Computed values

At the r2SCAN+rVV10 level, Tl2HgPuSe4 (P2/m) shows an absolute local spin moment on Pu including SOC of 4.12 μB. At the hybrid DFT (HSE06) level, Sr₃GeP₄ (No. 62) shows a computed energy gap of 1.32 eV. At the DFT (r2SCAN) level, V₆MnFe (No. 200) shows an unscreened intraband plasma energy of 3.52 eV, a position of the lowest plasmon resonance of 11.19 eV, a localised surface plasmon Q factor (−ε_1/ε_2) for 633 nm light of 0.25, an α_s (opaque sample) of 34 %, a T_vis of a 10 nm film of 14 % and a mean imaginary dielectric constant ε₂ due to interband transitions at wavelengths of 800 to 2500 nm of 66. At the DFT (r2SCAN) level, BaMg4Ag2 (P42/mnm) shows an unscreened intraband plasma energy of 4.48 eV, a smallest principal Drude plasma energy ħω_p of 4.15 eV, a position of the lowest plasmon resonance of 9.04 eV, a localised surface plasmon Q factor (−ε_1/ε_2) for 633 nm light of 0.68, an α_s (opaque sample) of 27 % and a T_vis of a 10 nm film of 24 %. At the hybrid DFT (HSE06) level, YbMgCdP₂ (No. 156) shows a computed energy gap of 1.26 eV. At the DFT (r2SCAN) level, Ti₃MnCo₄ (No. 166) shows a 400–700 nm absorption cross section per volume of a sphere in water in the small-particle limit of 7.3 μm²/μm³ and a 700–1350 nm absorption cross section per volume of a sphere in water in the small-particle limit of 4.6 μm²/μm³. According to DFT (r2SCAN), Y4SbS3 (Cmmm) has a shear modulus of 51.2 GPa, a modulus of elasticity in tension of 128 GPa, a Poisson's ratio of 0.25, a density of 5.11 g/cm3, a bulk modulus of 86.8 GPa and a universal elastic anisotropy index of 1.3. According to r2SCAN+U, CsTl2NpBr8 (P2/m) has a Np 5f electron count per atom (filled states) of 3.8, an occupied Np 5f band center relative to the Fermi level of -1.55 eV, a Br 4p electron count per atom (filled states) of 5.3 and an occupied Br 4p band center relative to the Fermi level of -1.64 eV. At the r2SCAN shifted to the HSE06 gap level, Na₂CoCuH₆ (No. 164) shows a static refractive index n(0) of 2.07, an electronic dielectric constant of 4.28, a 589 nm refractive index of 2.28, an optical birefringence (λ → ∞) of 0.615, a Δn(589 nm) of 0.885 and a lowest photon energy with direct absorption coefficient α_dir ≥ 1 μm⁻¹ of 2.28 eV. According to DFT (r2SCAN), LiCo₅Se₈ (No. 216) has a Co 3d projected DOS at the Fermi level (states/eV per Co atom) of 0.34 and a Se 4p projected DOS at the Fermi level (states/eV per Se atom) of 0.31. At the r2SCAN+U level, Cs2Pu2F7 (Cmmm) shows a Pu 6d projected DOS at the Fermi level (states/eV per Pu atom) of 0.067, a Pu 5f projected DOS at the Fermi level (states/eV per Pu atom) of 3.18 and a F 2p projected DOS at the Fermi level (states/eV per F atom) of 0.016. According to hybrid DFT (HSE06), C₅H₄ClN₃O₂ (No. 62) has a computed energy gap of 3.39 eV. At the DFT (r2SCAN) level, NbIr₃In₂ (No. 123) shows an average partial charge on niobium by Bader partitioning of 1.41 e, an average partial charge on iridium by Bader partitioning of -1.02 e and an average partial charge on indium by Bader partitioning of 0.82 e. According to r2SCAN+rVV10 shifted to the HSE06 gap, RbNa2LaBr6 (R3) has a static refractive index n(0) of 1.69, an electronic dielectric constant of 2.86, a 589 nm refractive index of 1.72, an optical birefringence (λ → ∞) of 0.003, a Δn(589 nm) of 0.003 and an Abbe number of 37. According to r2SCAN+rVV10 shifted to the HSE06 gap, ordered In₀.₅Al₀.₅Se (No. 2) has a static refractive index n(0) of 2.91, an electronic dielectric constant of 8.46, a 589 nm refractive index of 3.24, an optical birefringence (λ → ∞) of 0.293, a Δn(589 nm) of 0.191 and a lowest photon energy with direct absorption coefficient α_dir ≥ 1 μm⁻¹ of 1.58 eV. According to r2SCAN+U, AgCu₄(AsO₄)₃ (No. 15) has a volume of 12.1 Å³ per atom. When it is measured, the volume is 12.17 Å³/atom (diffraction).